Simulation summary

Task: estimate the r2SCAN result for Tm2CdS4 (Fd-3m) (at 600 K).
Answer: phonon thermal conductivity (κph) 3.2 W/m·K, isotopically pure lattice thermal conductivity 3.2 W/m·K, lattice contribution to the thermal conductivity with 100 nm grains 1.7 W/m·K, phonon thermal diffusivity Dph 1.9 mm²/s, isochoric heat capacity Cv 1.66 MJ/(m³ K) and Cv-weighted anharmonic phonon linewidth as % of frequency 3.6

Q: What does r²SCAN+U give for La2Ni2O5 (P42/m, No. 84) (at 300 K)?
A: The lattice thermal conductivity (κl) along [100] is 8.6 W/m·K, the b-direction phonon thermal conductivity kph is 8.6 W/m·K and the c-axis lattice thermal conductivity is 13 W/m·K.

Q: What does r²SCAN+rVV10 give for CaRbSb (P4/nmm, No. 129) (at 300 K)?
A: The lattice thermal conductivity (κl) along [100] is 2.0 W/m·K, the b-direction phonon thermal conductivity kph is 2.0 W/m·K and the c-axis lattice thermal conductivity is 1.1 W/m·K.

Q: What does r2SCAN give for Hf3SnO8 (P2) (at 600 K)?
A: The phonon thermal conductivity (κph) is 5.5 W/m·K, the isotopically pure lattice thermal conductivity is 5.6 W/m·K, the lattice contribution to the thermal conductivity with 100 nm grains is 4.1 W/m·K, the phonon thermal diffusivity Dph is 1.8 mm²/s, the isochoric heat capacity Cv is 3.15 MJ/(m³ K) and the Cv-weighted anharmonic phonon linewidth as % of frequency is 3.0.

Q: What does r2SCAN give for ScSe2 (C2/m, No. 12) (at 600 K)?
A: The lattice thermal conductivity (κl) along [100] is 2.4 W/m·K, the b-direction phonon thermal conductivity kph is 2.1 W/m·K and the c-axis lattice thermal conductivity is 2.7 W/m·K.

Q: What does r²SCAN+U give for MgCoO2 (P21/m) (at 300 K)?
A: The phonon thermal conductivity (κph) is 14 W/m·K, the isotopically pure lattice thermal conductivity is 15 W/m·K, the lattice contribution to the thermal conductivity with 100 nm grains is 8.6 W/m·K, the phonon thermal diffusivity Dph is 4.2 mm²/s, the isochoric heat capacity Cv is 3.43 MJ/(m³ K) and the Cv-weighted anharmonic phonon linewidth as % of frequency is 1.4.

Task: estimate the r²SCAN+rVV10 result for AgAuSe (P21, No. 4) (at 300 K).
Answer: phonon thermal conductivity (κph) 0.70 W/m·K, isotopically pure lattice thermal conductivity 0.70 W/m·K, lattice contribution to the thermal conductivity with 100 nm grains 0.62 W/m·K, phonon thermal diffusivity Dph 0.39 mm²/s, isochoric heat capacity Cv 1.78 MJ/(m³ K) and Cv-weighted anharmonic phonon linewidth as % of frequency 6.8

Task: estimate the r2SCAN result for Na5PaS5 (C2/m) (at 600 K).
Answer: phonon thermal conductivity (κph) 1.6 W/m·K, isotopically pure lattice thermal conductivity 1.6 W/m·K, lattice contribution to the thermal conductivity with 100 nm grains 1.2 W/m·K, phonon thermal diffusivity Dph 0.95 mm²/s, isochoric heat capacity Cv 1.65 MJ/(m³ K) and Cv-weighted anharmonic phonon linewidth as % of frequency 7.3

Task: estimate the r2SCAN result for gadolinium indate (Pnma, No. 62) (at 300 K).
Answer: lattice thermal conductivity (κl) along [100] 1.9 W/m·K, b-direction phonon thermal conductivity kph 1.8 W/m·K and c-axis lattice thermal conductivity 1.7 W/m·K

Measurements on BiVO4 (C2/c) find a thermal conductivity of 1.74 W/(m K) (polycrystal, 96% dense, 295 K, laser flash diffusivity with DSC heat capacity).
Q: What does r2SCAN give for tetragonal zircon BiVO4 (I41/amd) (at 300 K)?
A: The lattice thermal conductivity (κl) along [100] is 1.6 W/m·K, the b-direction phonon thermal conductivity kph is 1.6 W/m·K and the c-axis lattice thermal conductivity is 2.4 W/m·K.

Q: What does r2SCAN give for Ca2O6RuSb (P21/c, No. 14) (at 600 K)?
A: The lattice thermal conductivity (κl) along [100] is 3.3 W/m·K, the b-direction phonon thermal conductivity kph is 3.4 W/m·K and the c-axis lattice thermal conductivity is 3.1 W/m·K.

Q: What does r2SCAN give for wurtzite beryllium telluride (at 600 K)?
A: The phonon thermal conductivity (κph) is 29 W/m·K, the isotopically pure lattice thermal conductivity is 38 W/m·K, the lattice contribution to the thermal conductivity with 100 nm grains is 16 W/m·K, the phonon thermal diffusivity Dph is 17 mm²/s, the isochoric heat capacity Cv is 1.74 MJ/(m³ K) and the Cv-weighted anharmonic phonon linewidth as % of frequency is 0.81.

Q: What does r2SCAN give for Al2Ca3P4 (C2/c, No. 15) (at 300 K)?
A: The lattice thermal conductivity (κl) along [100] is 2.8 W/m·K, the b-direction phonon thermal conductivity kph is 2.8 W/m·K and the c-axis lattice thermal conductivity is 2.3 W/m·K.

Task: estimate the r2SCAN result for AlIr2O12Sr6 (C2/m, No. 12) (at 300 K).
Answer: phonon thermal conductivity (κph) 3.6 W/m·K, isotopically pure lattice thermal conductivity 3.6 W/m·K, lattice contribution to the thermal conductivity with 100 nm grains 2.6 W/m·K, phonon thermal diffusivity Dph 1.4 mm²/s, isochoric heat capacity Cv 2.54 MJ/(m³ K) and Cv-weighted anharmonic phonon linewidth as % of frequency 2.9

Task: estimate the r2SCAN result for BaGeO6Te (P312, No. 149) (at 300 K).
Answer: lattice thermal conductivity (κl) along [100] 10 W/m·K, b-direction phonon thermal conductivity kph 10 W/m·K and c-axis lattice thermal conductivity 4.6 W/m·K

Task: estimate the r2SCAN result for LiN2U (I41/amd, No. 141) (at 600 K).
Answer: lattice thermal conductivity (κl) along [100] 4.6 W/m·K, b-direction phonon thermal conductivity kph 4.6 W/m·K and c-axis lattice thermal conductivity 5.7 W/m·K